Computed values

We ran vdW-DF2 on FeSi-type MnSi and found that its net magnetic moment μ is 0.49 Bohr magnetons per atom. When MnSi (P213) is measured, the saturation moment per atom is 0.2 μB (magnetization measurement).
We ran vdW-DF-cx on cubic perovskite TlMnCl3 (Pm-3m, No. 221) and found that its bulk elastic modulus is 39 GPa.
We ran PBE on rock-salt TmTe (Fm-3m) (4f electrons in the valence) and found that its cell volume per atom is 31.1 Å³ per atom. Measurements on TmTe (Fm-3m) find a volume of 27.57 Å³/atom (diffraction).
We ran revTPSS on K2Hg(CN)4 (Fd-3m, No. 227) and found that its G (polycrystalline average) is 3.48 GPa, its orientation-averaged Young's modulus is 9.62 GPa, its isotropic Poisson's ratio is 0.384, its C11 is 19.5 GPa, its C12 is 11.0 GPa and its C13 is 11.0 GPa.
We ran B3LYP on BaYb2CuO5 (Pnma, No. 62) and found that its cell volume per atom is 13.7 Å³ per atom. Experimentally, it has a volume of 13.28 Å³/atom (diffraction).
When SrIn2As2 (P63/mmc) is calculated with LDA, the E_form is -0.64 eV per atom.
We ran AM05 on GdAl2 (Fd-3m) and found that its a-axis length is 7.834 angstrom. When GdAl2 (Fd-3m) is measured, a = 7.9 Å (Cu2Mg type).
When rocksalt LiCl (Fm-3m, No. 225) is calculated with PBEsol, the E_form is -1.89 eV per atom. As measured, LiCl (Fm-3m) has a formation enthalpy of -408.27 kJ/mol (powder, 298.15 K, solution calorimetry).